Simulation summary

Compound; Symmetry; System; Theory; Remark; Top optical phonon [cm⁻¹]; experimental value
Mg2Si; Fm-3m; -1.5% biaxial strain in the (110) plane; PBEsol+D3(BJ); without LO-TO splitting; 325; unstrained Mg2Si (Fm-3m): highest zone-centre phonon 267 cm⁻¹ (at 300 K)
InGa₄PSb₄; I4̄, no. 82; -; GGA-PBEsol; without LO-TO splitting; 329; -
SrNi₂As₂; I4/mmm, no. 139; +1.5% biaxial strain in the (100) plane; optB88-vdW; without LO-TO splitting; 234; -
LaYPd₂Ga₂; P3̄m1, no. 164; -; MACE-MPA-0 (machine-learned potential); without LO-TO splitting; 179; -
Ga₃AlN₄; R3m, no. 160; -1.6% uniaxial strain along [11-20]; GGA-PBEsol; without LO-TO splitting; 768; -
GeF₄; I4̄3m, no. 217; at 3 GPa; MACE-MPA-0+D3(BJ) (machine-learned potential); without LO-TO splitting; 688; -
rocksalt InN; -; -1.6% biaxial strain in the (110) plane; PET-OMAD-S (machine-learned potential); without LO-TO splitting; 346; InN (F-43m): highest zone-centre phonon 457 cm⁻¹ (film, Raman scattering)
GaB₂P₂Sb; P3m1, no. 156; -; HISS; without LO-TO splitting; 759; -
cubic BAs; -; -1.5% uniaxial strain along [001]; DFT-LDA; without LO-TO splitting; 710; unstrained BAs (zinc blende, F-43m): highest zone-centre phonon 698 cm⁻¹ (single crystal, 294 K, Raman spectroscopy)
KY2F7; Cmmm; -; r2SCAN meta-GGA; without LO-TO splitting; 517; -
Au₄Al₃; I4/mmm, no. 139; +1.8% shear strain between [110] and [001]; GGA-PBEsol; without LO-TO splitting; 350; -
Nb₃Pd₂; I4/mmm, no. 139; -3% biaxial strain in the (001) plane; GGA-PBEsol; without LO-TO splitting; 236; -